We ran PBE+D3(BJ) on Ga4TeSeS2 in P3m1 and found that its bulk modulus B is 32 GPa. When HfZrTiN3 in #44 is calculated with r²SCAN, the volume per atom is 11.1 Å^3/atom. We ran HSE on diamond cubic Si in #227 and found that its calculated E_gap is 1.19 eV. In experiments on it, the band gap is 1.1 eV (diamond cubic). When the (010) surface of MgAl5 in C2/m (5.8 Å film) is calculated with r²SCAN (remark: doubtful), the average DOS within approximately ±0.2 eV of the Fermi level is 0.285 states/eV per atom.